Calculated properties

crystal & symmetry & system & lab value & theory & result \\
\hline
lithium beryllium phosphate (LiBePO$_4$) & #7 & - & - & HSE & formation enthalpy -2.61 eV/atom \\
NaInS$_2$ & #166 & - & band gap 2.3 eV & GGA-PBE & computed energy gap 1.82 eV \\
PtCd$_2$Zn$_2$ & #224 & - & - & r²SCAN & magnetization M 0.00 Bohr magnetons per atom \\
Ag$_2$Mn$_3$O$_8$ & #12 & - & - & GGA-PBE & maximum local magnetic moment 2.32 μB; magnetisation μ$_{0M}$ 0.54 T; magnitude of the spin polarisation of the Fermi-level density of states 100 %; energy by which FM order is favored over the best competing order 10 meV per magnetic atom \\
rock-salt sodium hydride & - & - & bulk modulus 19 GPa (NaCl) & GGA-PBE & bulk modulus 23 GPa \\
FeSeBr & Pmn21 & - & - & r2SCAN+rVV10 & mass per unit volume 4.45 g/cm3; energy above the convex hull of competing phases 73 meV per atom; cohesive energy per atom 3.48 eV/atom \\
MnAuIn & F-43m & - & - & r²SCAN & mass per unit volume 9.52 g/cm3; cohesive energy per atom 3.23 eV/atom; density of states at the Fermi level 0.584 per eV per atom \\
KSi$_3$AsSe$_5$ & #8 & - & - & r²SCAN & mass per unit volume 3.23 g/cm3; energy above the convex hull of competing phases 118 meV per atom; cohesive energy per atom 3.57 eV/atom \\
dipotassium diselenide (KSe) & #189 & - & - & r2SCAN+rVV10 & magnetization M 0.00 Bohr magnetons per atom \\
NbVO$_4$ & #19 & transition: Curie & - & r2SCAN+rVV10 fit to orders, Monte Carlo & Curie point from a fit to magnetic orderings 203 K \\
MnThI$_6$ & #148 & - & - & r2SCAN+rVV10 & computed min. direct gap 2.68 eV \\
Li$_2$Pd$_5$F$_{12}$ & #148 & - & - & r²SCAN & formation enthalpy -1.74 eV/atom \\
ordered K$_{0.5}$Na$_{0.5}$VN$_2$ & #51 & - & - & r2SCAN+rVV10 & formation enthalpy -0.93 eV/atom \\
Ag$_2$SrSiS$_4$ & #121 & - & - & HSE & formation enthalpy -0.99 eV/atom \\
Gd$_2$ZnSb$_4$ & #115 & - & - & r²SCAN & magnetization M 0.00 Bohr magnetons per atom \\
LiOH·2H$_2$O & #1 & - & - & r2SCAN+rVV10 & formation enthalpy -1.25 eV/atom \\
gallium orthotantalate (GaTaO$_4$) & #109 & - & - & r²SCAN & optical dielectric constant calculated with r2SCAN 4.70 \\
antimonyl bromide (SbOBr) & #129 & - & - & r2SCAN+D4 & formation enthalpy -1.08 eV/atom \\
K$_4$CdAs$_2$ & #166 & - & volume 38.42 Å³/atom (diffraction) & GGA-PBE & atomic volume 39.5 Å^3/atom \\
lithium aluminum selenide (LiAlSe2) & Cmmm & - & - & r²SCAN & formation enthalpy -1.23 eV/atom \\
Li$_6$CoAl$_3$ & #25 & - & - & GGA-PBE & magnetization M 0.06 Bohr magnetons per atom \\
Li2MgTl & F-43m & - & - & r²SCAN & formation enthalpy -0.25 eV/atom \\
eta-Ti3N2 & R-3m & - & - & r²SCAN & mass per unit volume 5.11 g/cm3; cohesive energy per atom 6.39 eV/atom; density of states at the Fermi level 0.35 per eV per atom \\
BaBe$_2$V$_2$O$_8$ & #2 & - & - & r2SCAN+rVV10 & magnetization M 0.00 Bohr magnetons per atom \\